Ba3TaTi2O9 (P4/mmm), +2% uniaxial strain along [110]
functional: GGA-PBE
length of lattice vector a: 4.099 Å
c-axis length: 12.22 Å
density: 6.733 g cm⁻³
mean NN distance: 2.176 Å
shortest Ba–neighbor distance in the first coordination shell: 2.797 Å
distance from barium to the furthest atom in its first coordination sphere: 2.993 Å

FNPbSn, ultrathin sheet, +2.4% biaxial strain in its plane
functional: WC
remark: doubtful: it relaxed to a cell whose proportions differ from the given one's by over 8%
D(E) averaged from about 0.2 eV below to about 0.2 eV above E$_F$: 0.488 states/eV per atom
strain energy: 6.138 meV/atom
avg. in-plane σ$_{2D}$ (tension > 0): 1.047 N/m

TiTaNbN3 (Imm2), +2.4% shear strain between [010] and [100]
functional: GGA-PBEsol
mean NN distance: 2.134 Å
shortest Ti–neighbor distance in the first coordination shell: 2.085 Å
distance from titanium to the furthest atom in its first coordination sphere: 2.164 Å

Al$_2$InO$_6$Sc (R3, rhombohedral), -2% biaxial strain in the (11-20) plane
functional: RPBE
average volume per atom: 10.2 Å3/atom

Al$_2$AsSb (P-4m2, tetragonal)
functional: r²SCAN+D3(BJ)
remark: without LO-TO splitting
maximum zone-center phonon frequency (no LO-TO splitting): 371 cm^-1

FeO$_4$Ta (P2$_1$/c, monoclinic)
functional: GGA-PBEsol
remark: not the ground state
E$_{form}$: -2.11 eV/atom

omega-Ti, at 12 GPa
functional: r²SCAN
D(E) averaged from about 0.2 eV below to about 0.2 eV above E$_F$: 0.792 states/eV per atom

rock-salt ClNa (Fm-3m, cubic)
functional: PET-MAD-S 1.6 (machine-learned potential)
remark: without LO-TO splitting
maximum zone-center phonon frequency (no LO-TO splitting): 173 cm^-1
measured: ClNa (Fm-3m): highest zone-centre phonon 164 cm⁻¹ (film, far-infrared transmission)

Mo$_3$Se$_8$W (Pmm2, orthorhombic), +1.5% biaxial strain in the (010) plane
functional: GFN1-xTB (tight binding)
remark: doubtful: it relaxed to a cell whose proportions differ from the given one's by over 8%
orientationally averaged effective hole mass (harmonic average): 0.914 m_e
strain energy: 4.276 meV/atom
half-trace of the in-plane stress tensor (compression negative): 2.304 GPa

SnSeTe, sheet
functional: r²SCAN
D(E) averaged from about 0.2 eV below to about 0.2 eV above E$_F$: 0.612 states/eV per atom

Sn3SiC4 (P-43m)
functional: GGA-PBEsol
remark: doubtful: it includes the strain energy of another functional's geometry
E$_{form}$: 0.57 eV/atom

AuC6 (P6/mmm), at 3 GPa
functional: GFN1-xTB (tight binding)
remark: doubtful: it relaxed to a cell whose proportions differ from the given one's by over 8%
theoretical band gap E$_g$: 0.00 eV

AlB$_3$N$_3$P (Cm, monoclinic), -0.5% uniaxial strain along [001]
functional: LDA
length of lattice vector a: 19.82 Å
unit-cell parameter b: 2.672 Å
c-axis length: 5.150 Å
density: 3.304 g cm⁻³
mean NN distance: 1.623 Å
shortest N–neighbor distance in the first coordination shell: 1.481 Å

MoP$_4$TaW$_2$ (Pmm2, orthorhombic)
functional: GGA-PBE
average volume per atom: 14.9 Å3/atom

MgCr4S8 (R3m)
functional: LDA
total magnetic moment per atom: 0.77 μB/atom

ZrMoS4 (P2/m)
functional: r²SCAN+rVV10
total magnetic moment per atom: 0.28 μB/atom